Ta2Fe3Ge (space group P63/mmc) by r²SCAN -> shear elastic modulus 105 GPa, modulus of elasticity 266 GPa
HgEr2S4 (space group Fd-3m, #227) by r²SCAN+rVV10 (remark: 4f moments left out) -> net magnetic moment μ 0.00 μB per atom
Rh3Hf5 (space group P4/mmm, #123) by r²SCAN -> shear elastic modulus 58 GPa, modulus of elasticity 156 GPa
MnB2O4(101) slab (space group Pbcn, #60) by r²SCAN+U -> specific surface energy 0.52 J m⁻²
beta-AlNi(211) slab, spin-unpolarized by r²SCAN -> workfunction 4.69 eV [observed: AlNi (Pm-3m): work function = 4.8 eV (single crystal, (110) face)]
Ga4Ni3Li(01-18) slab (space group R-3m, #166), spin-unpolarized by r²SCAN -> specific surface energy 0.96 J m⁻²
GaCo3Fe2 (space group P-3m1, #164), point defect V_{Co}^×, Co-rich growth conditions by r²SCAN -> formation energy 1.45 eV
Au3Pd2Ca (space group P6/mmm, #191) by r²SCAN -> V/N 19.5 A^3/atom